DFT results

crystal  symmetry  measured  method  remark  result
Li<sub>2</sub>Mg(CO<sub>3</sub>)<sub>2</sub>  P-3  -  PBE0  -  average volume per atom 11.6 Å3/atom
Ni5F12  P2/m  -  r2SCAN+U  -  highest magnetic moment on any atom 1.75 μB; saturation magnetic polarisation J<sub>s</sub> 0.00 T; energy advantage of parallel spin alignment over the best alternative arrangement -12.6 meV per magnetic atom
Ac<sub>7</sub>CoN<sub>2</sub>  P-3m1  -  r2SCAN  -  highest magnetic moment on any atom 1.66 μB; saturation magnetic polarisation J<sub>s</sub> 0.05 T; absolute value of the spin polarization at E<sub>F</sub> 7 %; energy advantage of parallel spin alignment over the best alternative arrangement 30 meV per magnetic atom
MgFe(CO<sub>3</sub>)<sub>2</sub>  R-3  -  r2SCAN+U  -  average volume per atom 9.5 Å3/atom
SrOs<sub>2</sub>O<sub>7</sub>  Cmcm  -  r2SCAN  -  average volume per atom 12.3 Å3/atom
NiB2S2  P3m1  -  PBE  -  calculated minimum direct band gap 0.55 eV
LiCu<sub>2</sub>As<sub>2</sub>  I4/mmm  -  the learned potential PET-MAD, at its own relaxed structure and not DFT's  -  relaxed volume (MLIP only) 16.43 Å3/atom; energy of formation from structural optimisation using only a machine-learning force field -0.246 eV per atom; energy above hull after MLIP-only relaxation 19 meV atom⁻¹
BaSrI<sub>3</sub>  Cc  -  r2SCAN+rVV10  -  average volume per atom 41.8 Å3/atom
CaCN<sub>2</sub>  P3<sub>1</sub>21  -  r2SCAN  -  net magnetic moment μ 0.00 μB/atom
SrEu<sub>2</sub>Cl<sub>6</sub>  P-3m1  -  r2SCAN  the magnetic order is undecided  net magnetic moment μ 1.56 μB/atom
CrVBO7  P1  -  r2SCAN+U  -  calculated minimum direct band gap 2.48 eV
Ba<sub>2</sub>ThO<sub>4</sub>  Pbam  -  HSE06  -  calculated energy gap 4.54 eV
YCl3  C2/m  -  r2SCAN+rVV10  -  net magnetic moment μ 0.00 μB/atom
Np2AsPo  R-3m  -  PBE  -  average volume per atom 29.1 Å3/atom
LuSc<sub>3</sub>S<sub>6</sub>  C2/m  -  HSE06  -  calculated energy gap 1.95 eV
KMo3S3  P63/m  -  r2SCAN  -  calculated density 4.68 g/cc; formation energy with respect to competing phases -85 meV atom⁻¹; E<sub>coh</sub> 4.75 eV per atom
HS<sub>2</sub>O<sub>4</sub>F<sub>3</sub>  P-1  -  r2SCAN+D4  -  average volume per atom 12.5 Å3/atom
ZrCl  P-3m1  ZrCl (R-3m): volume = 22.37 Å³/atom (diffraction)  r2SCAN+rVV10  -  average volume per atom 22.1 Å3/atom
LiScZr<sub>2</sub>Se<sub>6</sub>  P-31m  -  r2SCAN+rVV10  -  calculated density 4.91 g/cc; formation energy with respect to competing phases 16 meV atom⁻¹; E<sub>coh</sub> 5.06 eV per atom
RbNi<sub>2</sub>Te<sub>2</sub>  I4/mmm  -  r2SCAN+rVV10  -  formation energy per atom -0.46 eV per atom
CaMnBr<sub>4</sub>  Fdd2  -  r2SCAN+U+rVV10  -  formation energy per atom -1.74 eV per atom
Mg<sub>2</sub>ScCl<sub>7</sub>  C2/m  -  HSE06  -  calculated minimum direct band gap 4.96 eV
LiNiZnSi  F-43m  -  r2SCAN  -  bulk modulus B<sub>0</sub> 123 GPa
Ni<sub>4</sub>Zn<sub>3</sub>B<sub>2</sub>  C2/m  -  r2SCAN  -  average volume per atom 10.4 Å3/atom